Simulation summary

monoclinic AlLa2LuO6 (C2/m), +1.6% uniaxial strain along [001] / PBE+D3 / hole mass (harmonic mean over directions) 1.365 m_e / energy relative to the unstrained cell 2.708 meV/atom / uniaxial stress, positive in tension 4.123 GPa
rhombohedral O6PbSb2 (R-3m), at 1.5 GPa / r2SCAN / volume 12.8 Å³/atom [lab value: O6PbSb2 (P-31m) at ambient pressure: volume 14.54 Å³/atom (diffraction)]
NbS4Sn, 2D sheet, +1.5% uniaxial strain in its plane, at right angles to a shortest lattice vector / LDA / work function 5.90 eV
monoclinic LaNbS4 (Cm), at 0.5 GPa / PBE+D3(BJ) / lattice constant a 11.40 Å / lattice constant b 3.592 Å / lattice constant c 6.702 Å / density 4.490 g/cm³ / mean distance to the nearest neighbour 2.497 Å / shortest distance from Nb to its first shell of neighbours 2.391 Å
orthorhombic BaI2 (Pnma) / r2SCAN / computed smallest direct gap 3.851 eV
CdZn5O6 (Cm), +2.4% biaxial strain in the (100) plane / AM05 / volume 12.7 Å³/atom
GeS, 2D sheet, -0.5% biaxial strain in its plane / PBE / electron affinity 3.37 eV
ScGa2AlN4 (P-42m), at 12 GPa / PBEsol / volume 11.1 Å³/atom
rhombohedral PtS7SeSn3 (R3m), -0.5% uniaxial strain along [0001] / PBEsol (remark: doubtful) / mean electronic relative permittivity 8.329 / long-wavelength refractive index (mean over directions) 2.886
orthorhombic FeGe2Mn5 (Amm2), +4.5% shear strain between [100] and [010] / PET-OMat-S (machine-learned potential) / energy relative to the unstrained cell 2.247 meV/atom / shear stress 1.344 GPa
ZrSnSe4, sheet / r2SCAN / work function 6.04 eV
PbHgSSe (R3m) / PBEsol / computed band gap 0.44 eV
cubic InPb (Pm-3m) / PW91 (remark: without LO-TO splitting) / highest zone-center phonon 72 cm-1
monoclinic Ge2HfO8Zr (P2) / PBEsol+U (remark: doubtful) / hole mass (harmonic mean over directions) 2.507 m_e
orthorhombic AlGaO3 (Pmn21), +0.5% biaxial strain in the (001) plane / PBEsol / volume 14.3 Å³/atom
rhombohedral Al3Co2 (R-3m) / PBEsol / lattice constant a 2.726 Å / lattice constant c 29.71 Å / density 5.178 g/cm³ / mean distance to the nearest neighbour 2.436 Å
monoclinic HfPb2Se6Zr (Cm) / PBE / volume 33.9 Å³/atom
orthorhombic O4SiTi (Cmmm), -0.75% biaxial strain in the (001) plane / PBEsol (remark: doubtful) / static dielectric constant 74.6 [lab value: Ti0.5Si0.5O2 (alloy): static permittivity 23 (sol-gel film calcined at 600 C, 0.5 kHz to 13 MHz, approximate)]
rhombohedral Fe2O6RuSc (R3) / PET-OMat-S (machine-learned potential) / elastic constant C44 74.64 GPa
fluorite-type F2Mg / HSE06@PBE / computed smallest direct gap 9.334 eV [lab value: F2Mg (P42/mnm): band gap 12.4 eV (reflectance)]
chalcopyrite MgP2Si, +3% biaxial strain in the (001) plane / PBE+D3 / electron effective mass 0.36 m_e
InAl3As4 (P2/m), at 7.5 GPa / LDA / density of states within about 0.2 eV of the Fermi level 0.257 states/eV per atom
monoclinic HfS8TaV2 (P2/m) / r2SCAN (remark: doubtful: the cells may be in different spin or electronic states, so their differences needn't come from the stated change) / density of states within about 0.4 eV of the Fermi level 0.341 states/eV per atom
trigonal FeMnNiPd (P3m1) / MACE-MPA-0 (machine-learned potential) / elastic constant C44 50.42 GPa / Poisson's ratio (Hill average) 0.300 / longitudinal speed of sound in a polycrystal 4.504 km/s / transverse speed of sound in a polycrystal 2.409 km/s / elastic Debye temperature 345.7 K